Task: estimate the hybrid DFT (HSE06) result for Ga3Al2N5 in I-4m2.
Answer: computed E_gap 3.80 eV
Experimentally, Al0.4Ga0.6N (alloy, wurtzite, P63mc) has a band gap of 4.22 eV (film, 295 K, optical transmission).

Task: estimate the MS0 result for Al1 Au2 Ca1 Ga1 in I-4m2, no. 119.
Answer: computed E_gap 0.00 eV

Q: What does hybrid DFT (HSE06) give for Cu4 O3 S1 in I-42m, no. 121?
A: The computed E_gap is 0.00 eV.

Task: estimate the HISS+SOC result for ordered CsCuS0.5Se0.5 in Amm2, no. 38.
Answer: computed E_gap 3.01 eV

Q: What does HISS give for La2Ni2Al in Immm?
A: The computed E_gap is 0.00 eV.

Task: estimate the hybrid DFT (HSE06) result for Li1 S1 Te1 Y1 in P3m1, no. 156.
Answer: computed E_gap 2.54 eV

Task: estimate the DD-RSH-CAM result for Ba1 Cd1 O1 Po1 in P63mc, no. 186 (+0.75% biaxial strain in the (10-10) plane) (remark: doubtful: the k-mesh, or the interpolation on it, may be too coarse).
Answer: computed E_gap 1.50 eV

Task: estimate the hybrid DFT (HSE06) result for InGaAl3Sb5 in Imm2.
Answer: computed E_gap 1.30 eV

Q: What does r²SCANh give for FrNa2AsS4 in I-42m (+2.25% biaxial strain in the (100) plane)?
A: The computed E_gap is 3.18 eV.

Task: estimate the HISS result for CrB-type ScSi in Cmcm.
Answer: computed E_gap 0.00 eV
Experiment gives it a band gap of 0 eV (metallic, no gap).

Task: estimate the hybrid DFT (HSE06) result for Mg4 O5 Se3 in R3, no. 146.
Answer: computed E_gap 2.65 eV

Q: What does hybrid DFT (HSE06) give for Ca2 La1 O6 Ta1 in R-3, no. 148?
A: The computed E_gap is 5.36 eV.

Task: estimate the hybrid DFT (HSE06) result for antiperovskite Sr3PbO in Pm-3m.
Answer: computed E_gap 0.21 eV

Q: What does HSE06+D3(BJ) give for Cd1 N1 Se3 in R-3, no. 148?
A: The computed E_gap is 0.00 eV.

Task: estimate the DFT (LDA) result for C1 Mg1 Sc1 Y2 in P4/mmm, no. 123.
Answer: computed E_gap 0.00 eV

Q: What does r²SCAN+SOC give for In1 Li2 S1 Sc1 Se3 in P1, no. 1?
A: The computed E_gap is 2.55 eV.